Simulation summary

DFT-LDA gives layered perovskite MoSr2O4 [I4/mmm, tetragonal] (+2.4% uniaxial strain parallel to [100]) a density of states within about 0.2 eV of the Fermi level of 0.414 states/eV per atom.
GFN1-xTB (tight binding) gives 2H-silicon carbide [P63mc, hexagonal] (initial structure: wurtzite) a shear modulus (Hill average) of 132.9 GPa, a Young's modulus (Hill average) of 327.2 GPa, an elastic constant C11 of 396.6 GPa, an elastic constant C12 of 121.8 GPa and an elastic constant C13 of 80.01 GPa. When SiC (phase not stated) is measured, the shear modulus is 187 GPa (ceramic) and the Young's modulus is 400 GPa (fibre).
GGA-PBE gives Ni8CN [Fm-3m, cubic] (at the lattice parameters of Fe8CN) a magnetic moment of 0.31 μB/atom.
GGA-PBE predicts that GaScAu2Se4 [P-3m1, trigonal] has a lowest optical phonon at the zone centre (negative if imaginary) of 12.59 cm⁻¹.
GGA-PBEsol predicts that barium calcium tungstate [I4/m, tetragonal] (-4.5% (110) biaxial strain, out-of-plane dimension fixed) has an electron effective mass of 0.77 m_e.
PET-MAD-S 1.6 (machine-learned potential) gives Pb5Mg3S7Se [R3m, rhombohedral] a bulk modulus of 61 GPa.
r2SCAN+D3(BJ) gives magnesium tin nitride [P-6m2, hexagonal] a theoretical band gap of 0.00 eV. As measured, MgSnN2 (alloy, Fm-3m) has a band gap of 2.3 eV.
PBE+D3(BJ) gives platinum(IV) sulfide [P-3m1, trigonal] a bulk modulus of 61 GPa.
PET-OMat-S (machine-learned potential) gives CuAuMg6 [P4/mmm, tetragonal] a volume of 19.1 Å³/atom.
HSE06 hybrid DFT gives Mg2GeSnO6 [Cc, monoclinic] (biaxial ε∥ = +1.5%, (100) plane) a theoretical smallest direct gap of 3.961 eV.
MACE-MPA-0 (machine-learned potential) predicts that V2MoRu [Fm-3m] (at 6 GPa) has a lowest optical phonon at the zone centre (negative if imaginary) of 197.9 cm⁻¹.
HSE06@PBE gives a sheet of tungsten diselenide an ionization potential of 5.24 eV.
PBE+D3 predicts that CuAl [Pm-3m, cubic] (remark: doubtful: it includes the strain energy of another functional's geometry) has an energy relative to the P-1 structure of 62.90 meV/atom.
rev-vdW-DF2 predicts that In2SeS [P-6m2, hexagonal] has a hole mass (harmonic mean over directions) of 0.145 m_e.
r2SCAN meta-GGA gives NbTaTiC3 [P3m1, trigonal] a density of states within about 0.2 eV of the Fermi level of 0.299 states/eV per atom.
rev-vdW-DF2 gives ScGe2SbTe5 [P3m1, trigonal] (-0.8% uniaxial strain parallel to [1-100]) a volume of 29.0 Å³/atom.